Simulation summary

We ran SevenNet-l3i5 (machine-learned potential) on MgNb2O6 (space group P-31m) (remark: without LO-TO splitting) and found that its highest phonon wavenumber at q = 0 (without LO–TO splitting) is 681 cm-1. Experimentally, MgNb2O6 (Pbcn) has a highest zone-centre phonon of 906.8 cm⁻¹ (powder, doped, Raman).

We ran SevenNet-0 (machine-learned potential) on BeCu3Te4 (space group P-43m) (remark: without LO-TO splitting) and found that its highest phonon wavenumber at q = 0 (without LO–TO splitting) is 349 cm-1.

When orthorhombic Au2GeTe3 (space group Imm2) is calculated with PET-OMat-S (machine-learned potential) (remark: without LO-TO splitting), the highest phonon wavenumber at q = 0 (without LO–TO splitting) is 187 cm-1.

We ran DFT (PBEsol) on rhombohedral La4Zn2Mg intermetallic (space group R-3m) (remark: without LO-TO splitting) and found that its highest phonon wavenumber at q = 0 (without LO–TO splitting) is 208 cm-1.

When trigonal SrReTeO6 (space group P312) is calculated with DFT (PBEsol) (remark: without LO-TO splitting), the highest phonon wavenumber at q = 0 (without LO–TO splitting) is 703 cm-1.

We ran DFT (PBEsol) on AuInSTe (space group R3m) (remark: without LO-TO splitting) and found that its highest phonon wavenumber at q = 0 (without LO–TO splitting) is 200 cm-1.

When Li2C2N2SeS (space group Pm) is calculated with PET-MAD-S 1.6 (machine-learned potential) (remark: without LO-TO splitting), the highest phonon wavenumber at q = 0 (without LO–TO splitting) is 2159 cm-1.

When Ba4SSe3 (space group Cmmm) is calculated with DFT (PBEsol) (remark: without LO-TO splitting), the highest phonon wavenumber at q = 0 (without LO–TO splitting) is 173 cm-1.